crystal  space group  system  functional  remark  computed energy gap [eV]  measured
L12 YbTl$_{3}$  -  -  HSEsol  4f levels left out  0.00  -
Bi$_{2}$SbAu$_{3}$F$_{18}$  Immm  -  HSE06  -  0.00  -
Mo$_{3}$S$_{3}$SeTe$_{2}$  Cm  2D sheet, thickness of 2 layers  HSE06+D3  -  1.02  -
Ge$_{6}$Se$_{5}$S  Imm2  -  OFR2  -  0.00  -
Pt$_{2}$AgGa$_{2}$  P4/mbm  -  HSE06  -  0.00  -
TiNb$_{2}$Mo$_{6}$  P$\bar{3}$1m  -  PBEsol  -  0.00  -
Ni2Ga2Al  -  (11-20) film, about 8 Å thick (on the ordered crystal's own axes), with Sn for the outermost Al  HISS  -  0.00  -
Hf$_{6}$CN$_{5}$(010) surface  Cmmm  13.6 Å thick film  TASK  -  0.00  -
GaAl$_{2}$N$_{3}$(010) surface  Cc  9.4 Å thick film  PBEsol  -  2.35  GaAl2N3 (alloy, P63mc): band gap 4.87 eV (film, optical transmittance and reflectance)
CaAu$_{2}$Si$_{2}$(100) surface  I4/mmm  12.9 Å thick film  HSE12+SOC  -  0.00  -
At  Cmce  -  PBEsol+D3(BJ)  -  0.61  -
PdAu$_{2}$Sn$_{4}$(110) surface  C2/m  11.7 Å thick film  HSE06  -  0.00  -
IrNi$_{3}$(110) surface  P4/mmm  7.3 Å thick film  LDA  -  0.00  -
La3Ga2Ge4  -  (001) film, about 8 Å thick (on the ordered crystal's own axes)  HISS+SOC  -  0.00  -
Sr2Zn3  Cmce  -  r²SCAN-L  -  0.00  -
wurtzite CdO  P63mc  (11-20) surface, 3.6 Å film  r2SCAN  -  1.58  bulk CdO (phase not stated): band gap 0.84 eV (low-temperature data where available)
MgCuP  P63mc  (10-10) surface, 3.4 Å film  PBEsol  -  0.00  -
TiNi$_{2}$Si$_{3}$(101) surface  I4/mmm  3.7 Å thick film  HSE06  -  0.00  -
C$_{2}$N$_{2}$H$_{5}$Cl  Cmc2$_{1}$  -  GW (G0W0 from r²SCAN)  -  8.98  -
Ta$_{2}$Pt$_{4}$Ni$_{3}$  -  (001) surface slab, film thickness ~8 Å, plane indexed on the ordered lattice, Pd replacing the outermost Ni atoms  HSE06  -  0.00  -
Ca$_{6}$GaAl(100) surface  I4/mmm  5.2 Å thick film  vdW-DF3-opt1  -  0.00  -
InAlAsSb  Pmn21  -  LDA  -  0.25  -
RhAl$_{8}$(100) surface  I4/mmm  8.4 Å thick film  PBEsol  -  0.00  -
Sc$_{3}$As$_{2}$S  -  (10$\bar{1}$0) surface slab, ~10 Å slab cut parallel to the {211} planes of the cubic parent structure  HSE06  -  0.00  -